Cd$_{3}$Zr (space group P4/mmm)
functional: PBEsol
density of states within about 0.2 eV of the Fermi level: 0.455 states/eV per atom
mean Fermi velocity: 6.455 10⁵ m/s
Drude plasma energy (mean over directions): 5.353 eV
Drude plasma energy (in the basal plane): 5.831 eV
Drude plasma energy (along c): 4.239 eV
resistivity times mean free path, ρλ (mean over directions): 12.86 10⁻¹⁶ Ω m²

AgBiBr$_{2}$Cl$_{4}$Fr$_{2}$ (space group I4/mmm)
functional: r2SCAN+D3(BJ)-ATM
volume: 33.1 Å³ per atom

AgMo$_{6}$Pt (space group Pm$\bar{3}$)
functional: HSE06
energy of formation: 0.22 eV per atom

AuSr$_{2}$ (space group Fm$\bar{3}$m)
functional: r2SCAN+SOC
calculated band gap: 0.00 eV

CuLiO$_{4}$Sc$_{2}$ (space group R$\bar{3}$m), periodic 1/1 multilayer
functional: PBEsol
energy of formation: -2.68 eV per atom

stannite Cu2ZnGeS4 (space group I-42m), +0.8% uniaxial strain along [001]
functional: MACE-MPA-0+D3(BJ) (machine-learned potential)
energy relative to the unstrained cell: 0.170 meV/atom
uniaxial stress, positive in tension: 0.374 GPa

GaSnZn$_{5}$ (space group P4/mmm)
functional: LDA
energy of formation: 0.17 eV per atom

CdI2-type VI2 (space group P-3m1)
functional: r2SCAN+D3(BJ)+SOC
largest spin moment on one atom: 2.691 μB
largest orbital moment on one atom, in size: 0.012 μB

GaRh$_{2}$Ti (space group P4/mmm)
functional: PBEsol
elastic constant C13: 187.7 GPa
elastic constant C33: 262.6 GPa
elastic constant C44: 91.82 GPa
Drude plasma energy (mean over directions): 5.112 eV
Drude plasma energy (in the basal plane): 4.380 eV
Drude plasma energy (along c): 6.326 eV

CoNiZn$_{2}$ (space group P4/mmm)
functional: r2SCAN
net moment: 0.37 μB per atom

Cd$_{2}$Cs$_{2}$Li$_{2}$Se$_{3}$Te (space group C2)
functional: PET-OMat-S (machine-learned potential)
volume: 31.2 Å³ per atom

As$_{2}$Au$_{3}$H$_{3}$La$_{3}$Sb (space group R3)
functional: r2SCAN
remark: doubtful
mean electron mass: 0.74 electron masses

Th3P4-type zirconium(IV) nitride, biaxially strained by +2% in the (001) plane
functional: HSE06
calculated smallest direct gap: 1.462 eV
energy relative to the unstrained cell: 10.60 meV/atom
mean in-plane stress, positive in tension: 6.994 GPa
expt.: unstrained Zr3N4 (cubic (c-Zr3N4), I-43d): band gap = 1.6 eV

MoNi$_{2}$Zn (space group P4/mmm)
functional: PET-OMat-S (machine-learned potential)
bulk modulus: 186 GPa

Al$_{3}$GeRu$_{4}$ (space group P4/mmm)
functional: PBEsol
volume: 13.2 Å³ per atom

AlNaSSe (space group C2)
functional: MS2
hole mass (harmonic mean over directions): 1.673 m_e

Ag$_{3}$Br$_{4}$Cu (space group P$\bar{4}$3m)
functional: r2SCAN+D3(BJ)
remark: doubtful: it includes the strain energy of another functional's geometry
energy of formation: -0.48 eV per atom

tetragonal perovskite strontium stannate
functional: PET-OMat-S (machine-learned potential)
volume: 13.8 Å³ per atom
expt.: SrSnO3 (Pnma): volume = 13.07 Å³/atom (diffraction)

S$_{5}$SeZr$_{3}$ (space group R3), biaxially strained by +0.5% in the (0001) plane
functional: DD-RSH-CAM
calculated band gap: 1.92 eV

As$_{4}$Ba$_{4}$InTl$_{3}$ (space group Cm)
functional: HSE06
remark: doubtful: it includes the strain energy of another functional's geometry
energy of formation: -0.84 eV per atom

CuSi$_{2}$ (space group Fm$\bar{3}$m)
functional: r2SCAN
lowest optical phonon at the zone centre (negative if imaginary): 218.6 cm⁻¹

GeSbZr (space group P4/nmm), uniaxial strain ∥ [001]: +1%
functional: HSE06
lowest optical phonon at the zone centre (negative if imaginary): 99.96 cm⁻¹

magnesium boron nitride (Mg$_{3}$BN$_{3}$) (space group P4/mmm), uniaxially strained by +2.4% along [110], zero transverse strain
functional: HSE06
calculated band gap: 1.18 eV

Ba$_{6}$HfO$_{8}$ (space group Fm$\bar{3}$m)
functional: r2SCAN
lowest optical phonon at the zone centre (negative if imaginary): 25.45 cm⁻¹
mean electronic relative permittivity: 3.653
long-wavelength refractive index (mean over directions): 1.911
birefringence (extraordinary less ordinary index): 0.000

MgNi$_{4}$Sb (space group F$\bar{4}$3m)
functional: PET-OMat-S (machine-learned potential)
longitudinal speed of sound in a polycrystal: 4.922 km/s
transverse speed of sound in a polycrystal: 2.430 km/s
elastic Debye temperature: 340.3 K

HfIr$_{2}$Zn (space group Fm$\bar{3}$m)
functional: r2SCAN
density of states within about 0.2 eV of the Fermi level: 0.096 states/eV per atom
Drude plasma energy (mean over directions): 2.412 eV
resistivity times mean free path, ρλ (mean over directions): 60.67 10⁻¹⁶ Ω m²

RhZnCu4 (space group F-43m)
functional: HSE06
bulk modulus: 140 GPa

TiNbN2 (space group I41/amd)
functional: HSEsol
density of states within about 0.2 eV of the Fermi level: 0.364 states/eV per atom

CSi$_{6}$Sn$_{5}$ (space group C2)
functional: PBEsol
volume: 23.1 Å³ per atom

Nb2W2VC5 (space group P3m1)
functional: PET-OMat-S (machine-learned potential)
lowest optical phonon at the zone centre (negative if imaginary): 75.99 cm⁻¹

titanium nitride (TiN) (space group R3m)
functional: LDA
volume: 9.2 Å³ per atom
expt.: TiN (Fm-3m): volume = 9.51 Å³/atom (diffraction)

AlB$_{2}$N$_{3}$ (space group I$\bar{4}$m2)
functional: PBEsol
volume: 7.3 Å³ per atom